Task: estimate the DFT (PBEsol) result for ordered Sn0.75Ge0.25O2 (space group Cmmm) (-1% uniaxial deformation along [010]).
Answer: hole mass (harmonic mean over directions) 1.401 m_e, energy relative to the unstrained cell 1.503 meV/atom and uniaxial stress, positive in tension -3.761 GPa

Q: What does TPSS give for Zr2HfO6 (space group C2) (-3% uniaxial deformation along [001]) (remark: doubtful)?
A: The hole mass (harmonic mean over directions) is 1.867 m_e.

Task: estimate the rev-vdW-DF2 result for TiZrHf2O8 (space group C222) (+3% equibiaxial strain in (001)) (remark: doubtful).
Answer: hole mass (harmonic mean over directions) 1.852 m_e

Q: What does WC give for TiSnSrBaO6 (space group Pmmm)?
A: The hole mass (harmonic mean over directions) is 1.116 m_e.

Q: What does DFT (LDA) give for TaBiCa2O6 (space group I4/m)?
A: The hole mass (harmonic mean over directions) is 0.462 m_e.

Q: What does optB88-vdW give for HfSnS2Se2 (space group P3m1)?
A: The hole mass (harmonic mean over directions) is 0.324 m_e.

Q: What does DFT (PBEsol) give for TiSiC2 (space group P63mc)?
A: The hole mass (harmonic mean over directions) is 0.563 m_e.

Task: estimate the DFT (PBE) result for TiHfSr2O6 (space group Fm-3m) (+0.8% equibiaxial strain in (001)) (remark: doubtful).
Answer: hole mass (harmonic mean over directions) 1.261 m_e

Task: estimate the DFT (LDA) result for half-Heusler NiScSb (remark: doubtful: the gap is so narrow that the bands may be inverted).
Answer: hole mass (harmonic mean over directions) 0.369 m_e

Task: estimate the DFT (PBEsol) result for Zr6SiGeO16 (space group C2).
Answer: hole mass (harmonic mean over directions) 2.056 m_e

Q: What does rev-vdW-DF2 give for zinc-blende GaN (space group F-43m) (+1% equibiaxial strain in (110))?
A: The hole mass (harmonic mean over directions) is 0.296 m_e, the energy relative to the unstrained cell is 2.752 meV/atom and the mean in-plane stress, positive in tension is 3.681 GPa.
In experiments on unstrained GaN (phase not stated), the hole mass is 0.6 m_e (4 K).

Q: What does DFT (PBEsol) give for pyrophanite (TiMnO3) (space group R-3)?
A: The hole mass (harmonic mean over directions) is 2.292 m_e and the largest spin moment on one atom is 4.228 μB.
In experiments on it, the ordered moment is 4.529 μB (for Mn, 5 K, neutron powder diffraction).

Task: estimate the DFT (PBEsol) result for Al5C3N (space group P63/mmc) (-2% uniaxial strain along [0001]).
Answer: hole mass (harmonic mean over directions) 0.722 m_e, energy relative to the unstrained cell 4.476 meV/atom and uniaxial stress, positive in tension -6.500 GPa

Q: What does PBE+D3(BJ) give for W4S5Se3 (space group Cm) (+0.5% uniaxial strain along [001])?
A: The hole mass (harmonic mean over directions) is 0.694 m_e, the energy relative to the unstrained cell is 0.287 meV/atom and the uniaxial stress, positive in tension is 1.095 GPa.

Q: What does DFT (PBE) give for TiSiO4 (space group R-3m) (at 8 GPa)?
A: The hole mass (harmonic mean over directions) is 1.099 m_e.

Q: What does DFT (PBE) give for La2GeSiO7 (space group Cm) (remark: doubtful)?
A: The hole mass (harmonic mean over directions) is 2.742 m_e.